With HSE06 hybrid DFT, we obtain for CaGaN (P42/mmc) a volume per atom of 17.0 A^3/atom. In the lab, CaGaN (P4/nmm) shows a volume of 16.05 Å³/atom (diffraction).
Calculations on Au3Ag2 (C2/m) (2 GPa) with r2SCAN-L yield a DOS near E_F (about ±0.2 eV) of 0.256 states/eV per atom.
Calculations on Zr2CrIr (Cmmm) with MS1 yield a DOS near E_F (about ±0.4 eV) of 0.689 states/eV per atom, a spin polarization P close to the Fermi level of -53.87 % and a maximum site-projected spin moment of 1.638 μB.
Calculations on Ti5Ir4Al (P4/mmm) with SCAN+rVV10 yield a calculated band gap of 0.00 eV.
Calculations on bromosilane (Cmc2_1) (4 GPa) with HSE06+D3 (remark: doubtful: two programs disagree under rVV10) yield a cell parameter along the c axis of 8.044 Å.
With DFT (PBEsol), we obtain for MgLu2SiO6 (R-3) (remark: doubtful) a hole eff. mass (directional harmonic avg.) of 2.177 m0.
Calculations on Sn2Ge3S2Se3 (R3m) (-0.75% strain applied along the [0001] axis) with HSE06 hybrid DFT yield a volume per atom of 24.0 A^3/atom.
With MACE-MPA-0 (machine-learned potential), we obtain for BaGaAlSe4 (P4/nbm) (biaxially strained by +0.75% in the (001) plane) a strain energy per atom of 0.530 meV per atom and a mean in-plane stress (negative in compression) of 0.367 GPa.
Calculations on AlGaPBi (Cc) with r2SCAN meta-GGA yield a heat of formation of -0.26 eV atom⁻¹.
With HSE06 hybrid DFT, we obtain for SrPb3Se4 (Cmmm) a calculated direct gap E_g,dir of 1.203 eV.
With PBEsol+D3(BJ), we obtain for CsRbSb2F8 (C2) (remark: doubtful: it includes the strain energy of another functional's geometry) a heat of formation of -2.55 eV atom⁻¹.
With AM05, we obtain for C49 hafnium disilicide (16 GPa) a DOS near E_F (about ±0.2 eV) of 0.188 states/eV per atom.
With HSE06 hybrid DFT, we obtain for MgCdGe4 (P2/m) a volume per atom of 21.9 A^3/atom.
Calculations on SnPbCl4 (P-1) with r2SCAN meta-GGA yield a lowest q = 0 optical phonon frequency ν_opt (minus sign if imaginary) of 34.71 cm⁻¹, an average ε_∞ of 4.023 and a direction-averaged n(0) of 2.006.
Calculations on Sc3NiCu2 (Cmmm) with DFT-LDA yield a DOS near E_F (about ±0.2 eV) of 0.717 states/eV per atom.
With LC-ωPBE, we obtain for AgHg2InTe2Se2 (Fmm2) an E_mix (ref. AgHg2InSe4 and AgHg2InTe4, both I-42m) of 13.71 meV per atom.